DFT results

With HSEsol, we obtain for rhombohedral HfZn3Al3 intermetallic in No. 166 a calculated Eg of 0.0 eV.
Calculations on a (11-20)-oriented trigonal strontium lanthanum palladium arsenide SrLaPd2As2 surface in No. 164 (8.6 Å slab) with mTASK yield a calculated Eg of 0.0 eV.
With r²SCAN+rVV10, we obtain for tetragonal Ni5SiAs in No. 123 a calculated Eg of 0.0 eV.
Calculations on a (110)-oriented film of Ca2Pd3 intermetallic (thickness ~9 Å, La replacing the outermost Ca atoms) with HSE06 hybrid DFT yield a calculated Eg of 0.0 eV.
With LAK, we obtain for tetragonal Ni6CuAgAl4 intermetallic in No. 139 a calculated Eg of 0.0 eV.
Calculations on monoclinic VCr5Mo intermetallic in No. 11 with r2SCAN meta-GGA yield a calculated Eg of 0.0 eV.
Calculations on a (010) slab of orthorhombic Ta2Rh3 intermetallic in No. 43 (6.6 Å slab) with HSE12s yield a calculated Eg of 0.0 eV.
With CAM-B3LYP, we obtain for triclinic CsHg2TlTeSe3 in No. 1 a calculated Eg of 4.5 eV.
With HSEsol, we obtain for a (100)-oriented film of CaPd4In2 intermetallic (~12 Å thick, indexed on the ordered crystal's axes, outermost Ca replaced by Ba) a calculated Eg of 0.0 eV.
With DFT (PBEsol), we obtain for triclinic molybdenum osmium telluride Mo2OsTe4 in No. 2 a calculated Eg of 0.2 eV.
With SOGGA, we obtain for the (11-20) surface of TaW2MoP4 in P-6m2 (8.1 Å film) a calculated Eg of 0.0 eV.
Calculations on rutile MoO2 with HSE06 hybrid DFT yield a calculated Eg of 0.0 eV.
Calculations on a (100)-oriented orthorhombic vanadium bismuth oxide VBiO3 surface in No. 62 (11.2 Å slab) with MS-B86bl yield a calculated Eg of 0.3 eV.
With rSCAN, we obtain for a sheet of W2S3Se in P21/m (1 layer) a calculated Eg of 1.9 eV.
Calculations on monoclinic zirconium titanium oxide Zr3TiO8 in No. 6 with HSE06 hybrid DFT yield a calculated Eg of 4.4 eV.
With HSEsol, we obtain for a (101) slab of tetragonal CaIr2Zn4 intermetallic in No. 139 (12.3 Å slab) a calculated Eg of 0.0 eV.
Calculations on the (100) surface of LaRh2Si2N in I4/mmm (4.0 Å film) with WC yield a calculated Eg of 0.0 eV.
With DFT (PBEsol), we obtain for a (110) slab of tetragonal Y3Ag2In intermetallic in No. 123 (5.1 Å slab) a calculated Eg of 0.0 eV.
Calculations on a (100)-oriented tetragonal gold indium antimonide Au3InSb2 surface in No. 139 (5.9 Å slab) with DFT (PBEsol) yield a calculated Eg of 0.0 eV.
Calculations on a (110) slab of tetragonal Co2NiCu2 intermetallic in No. 107 (5.2 Å slab) with HSE06 hybrid DFT yield a calculated Eg of 0.0 eV.
Calculations on a (110) slab of tetragonal Mg4Pd5Au intermetallic in No. 123 (4.5 Å slab) with HSE03 yield a calculated Eg of 0.0 eV.
Calculations on orthorhombic La2TiZnBiAsO2 in No. 24 with HSE06 hybrid DFT yield a calculated Eg of 0.0 eV.
With HISS, we obtain for a (10-11) slab of rhombohedral Zr6Mn7 intermetallic in No. 166 (8.4 Å slab) a calculated Eg of 0.0 eV.
With r²SCAN+rVV10, we obtain for Cs2NaFeCl6 double perovskite in Fm-3m a calculated Eg of 1.7 eV. Measurements on Cs2NaFeCl6 (Fm-3m) find an optical gap of 2.1 eV (roughly, at room temperature, by optical absorption and photoluminescence, on a single crystal).